Computed values

alpha-arsenic(III) telluride, -2% biaxial strain parallel to (001) by PET-MAD-S 1.6+D3(BJ) (machine-learned potential) => strain energy per atom 3.613 meV atom⁻¹, average in-plane normal stress (+ tensile, − compressive) -1.041 GPa
ordered Ba₀.₅Ca₀.₅Zn₀.₅Cd₀.₅ [F4̄3m, cubic], in the unit cell of BaCaZnIn by DFT (PBEsol) => average DOS within approximately ±0.2 eV of the Fermi level 0.781 states/eV per atom, average v_F 4.024 10⁵ m/s, ħω_p (directional average) 3.802 eV, ρ_0λ averaged over transport directions 16.88 10⁻¹⁶ Ω m²
BaSrCdAs₂ [Cmc2₁, orthorhombic] by HSE06 hybrid DFT => atomic volume 31 Å³/atom
Pt₃CdAg [P2/m, monoclinic] by DFT-LDA => E_f -0.1 eV/atom
FrAgCu₂TeSe [C2/m, monoclinic], (2,2) superlattice by PET-MAD-S 1.6+D3(BJ) (machine-learned potential) (remark: doubtful: it relaxed to a cell whose proportions differ from the given one's by over 8%) => E_f -0.3 eV/atom
Lu2PdAg [P4/mmm] by HSE06 hybrid DFT => E_f -0.7 eV/atom
AlNbO₄ (aluminium niobate) [Cmmm, orthorhombic], -3% strain applied along the [100] axis by SCAN+rVV10 => strain energy per atom 19.25 meV atom⁻¹, tension-positive uniaxial stress -20.15 GPa
AgCuGa [P6̄m2, hexagonal] by DFT (PBEsol) => elastic stiffness constant C13 71.42 GPa, elastic stiffness constant C33 182.2 GPa, elastic stiffness constant C44 24.34 GPa, isotropic Poisson ratio (VRH) 0.354, polycrystalline longitudinal elastic wave velocity v_l 4.304 km s⁻¹, isotropic aggregate V_S 2.044 km s⁻¹
MnP-type NiSi [Pnma] by r2SCAN meta-GGA => unit cell dimension a 5.091 Å, unit cell dimension b 3.361 Å, unit-cell edge length c 5.562 Å, crystal density 6.056 g/cc, nearest-neighbor distance averaged over all atoms 2.263 Å; vs expt.: a = 5.182, b = 3.334, c = 5.619 Å (powder X-ray diffraction, on the paper's own axes), density = 5.927 g/cm³ (X-ray)
Al₆PAs₃Sb₂ [P4̄m2, tetragonal] by r2SCAN meta-GGA => hole conductivity effective mass (directional harmonic mean) 0.265 mₑ
Cs₃SeO₄H [P4̄3m, cubic] by B1WC => computed band gap 3.1 eV
ordered Cd₀.₅Zn₀.₅AlInO₄ [Cm, monoclinic] by Hartree-Fock (remark: doubtful: this method may have relaxed the cell to another structure than the given one) => bulk modulus 153 GPa
PbGe₈Si₃ [P3m1, trigonal] by GFN1-xTB (tight binding) (remark: without LO-TO splitting) => maximum zone-center phonon frequency (no LO-TO splitting) 371 cm^-1
ordered ZnGePSb₀.₅As₀.₅ [P1, triclinic], +0.8% biaxial strain parallel to (001) by MACE-MPA-0+D3(BJ) (machine-learned potential) (remark: without LO-TO splitting) => maximum zone-center phonon frequency (no LO-TO splitting) 349 cm^-1
In2Ga2AlAs5 [Imm2], on the lattice of In2Ga2AlSb5 by DFT (PBEsol) (remark: without LO-TO splitting) => maximum zone-center phonon frequency (no LO-TO splitting) 261 cm^-1
CaMgScWO₆ [Cm, monoclinic] by SevenNet-l3i5 (machine-learned potential) => atomic volume 12 Å³/atom